Benchmark for NbSiAs (P4/nmm)

### Band gap
| source | value | notes |
|---|---|---|
| experiment | 0 eV | PbFCl type, a metal, no gap |
| MGGAC | 0.00 eV | calculated |
| DFT (LDA) | 0.00 eV | calculated |
| BLYP | 0.00 eV | calculated |
| r²SCAN+rVV10 | 0.00 eV | calculated |
| WC | 0.00 eV | calculated |
| SG4 | 0.00 eV | calculated |
| PBEsol+DMFT | 0.00 eV | calculated |
| PBEsol+SOC | 0.00 eV | calculated |
| DFT-HSE06 | 0.00 eV | calculated |
| DFT-r2SCAN | 0.00 eV | calculated |
| DFT-PBEsol | 0.00 eV | calculated |
| DFT-PBE | 0.00 eV | calculated |
| PBE+SOC | 0.00 eV | calculated |
| optB88-vdW | 0.00 eV | calculated |

### Lattice constant a
| source | value | notes |
|---|---|---|
| experiment | 3.491 Å | diffraction |
| DFT-r2SCAN | 3.503 Å | calculated |
| DFT-PBE | 3.509 Å | calculated |
| DFT-PBEsol | 3.475 Å | calculated |

### Superconducting temperature
| source | value | notes |
|---|---|---|
| experiment | 8.2 K | PbFCl type |
| anisotropic Eliashberg theory in PBEsol | 0 K | calculated |
| anisotropic Eliashberg theory in r²SCAN | 0 K | calculated |
| isotropic Eliashberg theory in PBEsol | 0 K | calculated |
| isotropic Eliashberg theory in r²SCAN | 0 K | calculated |
| DFT-r2SCAN | 0 K | calculated |

### Resistivity at 300 K
| source | value | notes |
|---|---|---|
| experiment | 410 μΩ cm | 300 K |
| DFT-PBEsol | 38.6 μΩ cm | calculated |
| DFT-r2SCAN | 41 μΩ cm | calculated |

### Lattice constant c
| source | value | notes |
|---|---|---|
| experiment | 7.899 Å | - |
| DFT-PBEsol | 7.876 Å | calculated |
| DFT-r2SCAN | 7.919 Å | calculated |
| DFT-PBE | 7.955 Å | calculated |

### Volume
| source | value | notes |
|---|---|---|
| experiment | 16.04 Å³/atom | diffraction |
| MACE-MPA-0 (machine-learned potential) | 16.44 Å³/atom | calculated |
| optB88-vdW | 16.66 Å³/atom | calculated |
| BLYP | 17.29 Å³/atom | calculated |
| PET-OMAD-S (machine-learned potential) | 15.88 Å³/atom | calculated |
| HSE03 | 15.96 Å³/atom | calculated |
| r²SCAN+D3(BJ)-ATM | 16.02 Å³/atom | calculated |
| DFT-HSE06 | 15.92 Å³/atom | calculated |
| PET-MAD-S 1.6 (machine-learned potential) | 16.25 Å³/atom | calculated |
| PET-OMat-S (machine-learned potential) | 16.43 Å³/atom | calculated |
| DFT-PBE | 16.33 Å³/atom | calculated |
| AM05 | 15.93 Å³/atom | calculated |
| DFT (LDA) | 15.64 Å³/atom | calculated |
| DFT-r2SCAN | 16.2 Å³/atom | calculated |
| DFT-PBEsol | 15.85 Å³/atom | calculated |